Computed values

- ordered V3Mo0.5W1.5 (Amm2): r2SCAN+D3(BJ) mean atomic volume 14.0 Å^3/atom
- ReCaF6 (R-3), (11-20)-plane biaxial strain: -1%: HSE lowest zone-centre optic mode frequency (negative when imaginary) 21.42 1/cm
- FeCsF6 (R-3m): MACE-MPA-0 (machine-learned potential) (remark: doubtful: it relaxed to a cell whose proportions differ from the given one's by over 8%) compression modulus 18 GPa
- beta-tungsten diphosphide: r2SCAN-L DOS near EF (about ±0.2 eV) 0.179 states/eV per atom
- AlCuLu (P6_3mc), keeping the LuCuSn lattice: HSE calculated band gap Eg 0.00 eV
- In3Pd2Cu (P-3m1): HSE12s compression modulus 112 GPa
- Al4CoIr2 (R-3m): MACE-MPA-0 (machine-learned potential) elastic stiffness constant C44 77.49 GPa, νH 0.289, vL (polycrystal) 5.745 km s⁻¹, S-wave velocity of the polycrystalline material 3.130 km s⁻¹, Debye temperature from elastic constants 425.4 K
- Si7Ge (I-42m): GGA-PBEsol isotropic shear modulus μ (Hill approximation) 60.63 GPa, VRH Young's modulus 148.8 GPa, elastic stiffness constant C11 152.1 GPa, elastic stiffness constant C12 60.04 GPa, elastic stiffness constant C13 60.07 GPa
- Mg2HgZn3S6 (P3m1): PET-OMat-S (machine-learned potential) isotropic shear modulus μ (Hill approximation) 23.66 GPa, VRH Young's modulus 62.61 GPa, elastic stiffness constant C11 90.30 GPa, elastic stiffness constant C12 44.66 GPa, elastic stiffness constant C13 37.79 GPa, elastic stiffness constant C33 110.2 GPa
- 3C-silver, ε_[110] = +2%, uniaxial: PET-MAD-S 1.6 (machine-learned potential) mean atomic volume 17.6 Å^3/atom; vs experimental value: unstrained Ag (Fm-3m): volume 16.87 Å³/atom (diffraction)
- Ir9Fe2Cr (P-3m1): vdW-DF-cx (remark: doubtful: it includes the strain energy of another functional's geometry) E_f -0.09 eV per atom
- AlAg2AsS4 (P1), (001)-plane biaxial strain: +2.4%: PET-MAD-S 1.6 (machine-learned potential) lowest zone-centre optic mode frequency (negative when imaginary) 28.93 1/cm
- B4P2AsSb (Pmm2): r²SCAN hole effective mass (harmonic mean over directions) 0.254 m_0
- Ti3WAl2 (P4/mmm): BLYP E_f -0.31 eV per atom
- SnAl2S (I-42d): PET-MAD-S 1.6 (machine-learned potential) isotropic shear modulus μ (Hill approximation) 24.63 GPa, VRH Young's modulus 63.24 GPa, elastic stiffness constant C11 64.16 GPa, elastic stiffness constant C12 37.29 GPa, elastic stiffness constant C13 39.32 GPa, elastic stiffness constant C33 82.02 GPa
- In2TlRbCl4 (P2/m): r²SCAN smallest first-neighbour distance of indium 3.206 Å, longest center-to-vertex distance in the In coordination polyhedron 3.221 Å